Simulation summary

a CsO3Cl(100) slab [Pmn2_1] (16.4 Å thick film) was studied in r2SCAN (remark: doubtful: it includes the strain energy of another functional's geometry), where its E_surf equals 0.18 J/m². A Si_Ge (q = 0) center (site 2 of 4) in GeSi2 [P3m1] (supercell size: 36 atoms) was studied in HSE06@PBE, where its calculated largest Eg near the Fermi energy equals 1.060 eV and its calculated highest occupied to lowest unoccupied eigenvalue gap equals 1.060 eV. A (110) film of ZrS (about 8 Å thick, with P for the outermost S) was studied in PBE, where its electron work function equals 3.69 eV. Within PBE, an ordered Zr0.5Ti0.5O2(001) slab [P2/c] (10.2 Å thick film) is found to have a calculated direct gap Eg,dir of 2.291 eV. In the lab, bulk Zr0.5Ti0.5O2 (alloy, Pbcn) shows a band gap of 3.65 eV (diffuse reflectance at room temperature). A V_C (q = 0) center in CSi7 [P-4m2] (32-atom supercell, C-rich conditions) was studied in PET-MAD-S 1.6 (machine-learned potential), where its formation energy E_f equals 1.01 eV. Within PBEsol, a V_Ga (q = 0) center in a sheet of GaSe (gallium(II) selenide) (biaxial strain ε∥ = +2%, cell size 36 atoms) is found to have an electron work function of 5.57 eV. A Nb_Cr (q = 0) center in C15 NbCr2 [Fd-3m] (24-atom supercell, Cr-rich conditions) was studied in MACE-MPA-0 (machine-learned potential), where its formation energy E_f equals 0.81 eV. A P_S center in KAuS [Cmcm] (1 in every 8 substituted) was studied in r2SCAN, where its lattice parameter along the a axis equals 6.349 Å, its lattice parameter b equals 7.861 Å, its c-axis length equals 6.672 Å, its average bond length at the dopant site (2 nearest neighbors) equals 2.294 Å and its per-atom volume change ΔV/V0 equals 0.617 %. Within rev-vdW-DF2, a Ge_Sn (q = 0) center in ordered Sn0.5Ge0.5Se [Pmc2_1] (32 atoms per supercell, pure elements as reference) (remark: doubtful: it includes the strain energy of another functional's geometry) is found to have a formation energy E_f of 0.48 eV. Within LDA, the (010) surface of Pt2GeSi [Pmc21] (11.9 Å film) is found to have a ⟨dNN⟩ of 2.388 Å, a separation of the film's two opposite outermost atomic planes of 10.43 Å and a shortest nearest-neighbor distance of 2.313 Å. Within r2SCAN, an O_P center in a sheet of BP (boron monophosphide) (1 in every 16 substituted) (remark: doubtful) is found to have a net μ_spin per cell of 1 μB. Within rev-vdW-DF2, the (110) surface of Hf4NbC5 [I4/mmm] (9.1 Å film) is found to have an electron work function of 4.19 eV. Within PBEsol, a H_i (q = 0) center in Fe2Se3O9 [P6_3/m] (supercell size: 28 atoms) (remark: not the ground state) is found to have a largest displacement magnitude among host-lattice atoms of 0.315 Å. A (110) slab of SrHg (~8 Å thick, outermost Sr replaced by Lu) was studied in PBEsol (remark: doubtful), where its near-Fermi-level density of states (DOS, window half-width ≈ 0.2 eV) equals 0.914 states/eV per atom. a Li2AgCd(110) slab [F-43m] (11.4 Å thick film) was studied in PBEsol, where its electron work function equals 3.77 eV. Within PBE, orthorhombic lead difluoride is found to have a lattice parameter along the a axis of 6.570 Å, a lattice parameter b of 3.943 Å, a c-axis length of 7.817 Å, a crystal density of 8.042 g/cm³, a ⟨dNN⟩ of 2.440 Å and a shortest nearest-neighbor distance of 2.415 Å. When it is measured, a = 6.427, b = 3.891, c = 7.636 Å (diffraction, on the paper's own axes) and the density is 8.52 g/cm³ (α, ambient).